DFT results

Q: What does rVV10 give for C5N4 (space group R3c) (at 2 GPa)?
A: The lowest Γ-point phonon frequency excluding acoustic modes (imaginary reported as negative) is 75.96 cm⁻¹.

Task: estimate the PBEsol result for RuRh₄Al₅ (space group P4/mmm, no. 123) (remark: without LO-TO splitting).
Answer: highest Γ-point phonon frequency 411 cm⁻¹

Task: estimate the r²SCAN result for ordered Mg₀.₅Hg₀.₅S (space group P3m1, no. 156) (uniaxial [1-100] strain of +0.75%) (remark: without LO-TO splitting).
Answer: highest Γ-point phonon frequency 359 cm⁻¹

Task: estimate the r²SCAN result for Mo₂Pd₅Ir (space group Amm2, no. 38) (shear strain of +1.12% between the [100] and [001] directions).
Answer: calculated E_gap 0.00 eV

Q: What does PBEsol give for rutile RuO₂ (+1.5% equibiaxial strain in (110)) (remark: without LO-TO splitting)?
A: The highest Γ-point phonon frequency is 700 cm⁻¹.
Experiment gives unstrained RuO2 (rutile, P42/mnm) a highest zone-centre phonon of 716 cm⁻¹ (single crystal, B2g, highest of Raman-active modes only, Raman scattering).

Task: estimate the r2SCAN+SOC result for BaAsF (space group Cmcm, no. 63) (+1% equibiaxial strain in (001)).
Answer: atomic volume 24.4 A^3/atom

Task: estimate the BLYP result for Cd3Hg2Se5 (space group I-4m2).
Answer: atomic volume 32.4 A^3/atom

Task: estimate the LDA result for ZnCd5S4Te2 (space group P1).
Answer: calculated smallest valence-to-conduction band gap at the same k-point 0.323 eV

Task: estimate the HSE06 result for Mg2NbPd3 (space group P4/mmm) (-1% biaxial strain in the (100) plane).
Answer: calculated E_gap 0.00 eV

Q: What does HSE06 give for Sr₂Ag (space group Pnnm, no. 58) (pressure: 4 GPa) (remark: doubtful: the k-mesh, or the interpolation on it, may be too coarse)?
A: The average DOS within approximately ±0.2 eV of the Fermi level is 0.627 states/eV per atom.

Task: estimate the r²SCAN result for Ni₃Pb (space group Pm-3m, no. 221) (constrained to the Pt₃Pb lattice).
Answer: calculated E_gap 0.00 eV

Task: estimate the GW (G0W0 from PBEsol) result for rhombohedral InSe (pressure: 4.5 GPa).
Answer: calculated smallest valence-to-conduction band gap at the same k-point 1.209 eV
As measured, InSe (rhombohedral, R3m) at ambient pressure has a smallest direct gap of 1.35 eV.

Task: estimate the HISS result for Mg₅Pt₃ (space group Cmmm, no. 65) (remark: doubtful: it relaxed to a cell whose proportions differ from the given one's by over 8%).
Answer: calculated E_gap 0.00 eV

Q: What does r²SCAN give for Y₃GaSe₂ (space group Immm, no. 71) (remark: without LO-TO splitting)?
A: The highest Γ-point phonon frequency is 207 cm⁻¹.

Task: estimate the LDA result for IrAl₃ (space group Cmcm, no. 63).
Answer: calculated E_gap 0.00 eV

Task: estimate the PBEsol result for MgZnHg₄S₅Se (space group Cm, no. 8).
Answer: atomic volume 24.3 A^3/atom

Q: What does HSE06 give for BaAgZn₂ (space group R-3m, no. 166)?
A: The formation energy per atom is -0.19 eV/atom.

Q: What does PBEsol give for HgSnS (space group P3m1, no. 156)?
A: The lowest Γ-point phonon frequency excluding acoustic modes (imaginary reported as negative) is 69.39 cm⁻¹.

Q: What does AM05 give for ScNbO4 (space group P21/c)?
A: The calculated E_gap is 1.97 eV.
Experiment gives ScNbO4 (P2/c) an optical gap of 4.8 eV (from a fit with excitons, not a Tauc plot, at room temperature, by diffuse reflectance, on a powder).

Q: What does WC give for CsVOBr₄ (space group C2, no. 5)?
A: The formation energy per atom is -1.47 eV/atom.

Task: estimate the PET-OMat-S (machine-learned potential) result for PtCuSbS₂ (space group Cmc2₁, no. 36).
Answer: lowest Γ-point phonon frequency excluding acoustic modes (imaginary reported as negative) 70.40 cm⁻¹

Q: What does r²SCAN give for In₅Ni (space group P4/mmm, no. 123)?
A: The atomic volume is 22.6 A^3/atom.

Q: What does r²SCAN give for Ta₂PdSi₂ (space group Immm, no. 71) (remark: without LO-TO splitting)?
A: The highest Γ-point phonon frequency is 502 cm⁻¹.

Q: What does r²SCAN give for Cu₂MgSiS₄ (space group I-42m, no. 121) (remark: without LO-TO splitting)?
A: The highest Γ-point phonon frequency is 503 cm⁻¹.

Task: estimate the r²SCAN result for Al2GaB2P5 (space group Cm) (+4.5% uniaxial strain along [010]) (remark: without LO-TO splitting).
Answer: highest Γ-point phonon frequency 694 cm⁻¹

Q: What does PBEsol give for HfZrAuAg (space group P4mm, no. 99)?
A: The K_0 is 139 GPa.

Q: What does r2SCAN+D3(BJ) give for Sr₂HfS₄ (space group Pbam, no. 55) (uniaxial [010] strain of +1%)?
A: The mean high-frequency relative permittivity is 5.370 and the n_avg (long-wavelength limit, mean over directions) is 2.317.

Q: What does PBEsol give for InScB2N4 (space group I-42m)?
A: The calculated smallest valence-to-conduction band gap at the same k-point is 2.207 eV.

Task: estimate the DSH result for CaO₂ (space group Pna2₁, no. 33) ((001)-plane biaxial strain: -3%, cell clamped out of plane).
Answer: calculated E_gap 8.34 eV

Q: What does optB86b-vdW give for AgPt7Ge2 (space group Cm) (remark: doubtful)?
A: The average DOS within approximately ±0.2 eV of the Fermi level is 0.523 states/eV per atom.

Task: estimate the MS-B86bl result for Zr₂B (space group R3m, no. 160) (remark: doubtful: it includes the strain energy of another functional's geometry).
Answer: formation energy per atom -0.48 eV/atom

Task: estimate the r²SCAN result for Ag8CuNi (space group Cmmm).
Answer: atomic volume 16.0 A^3/atom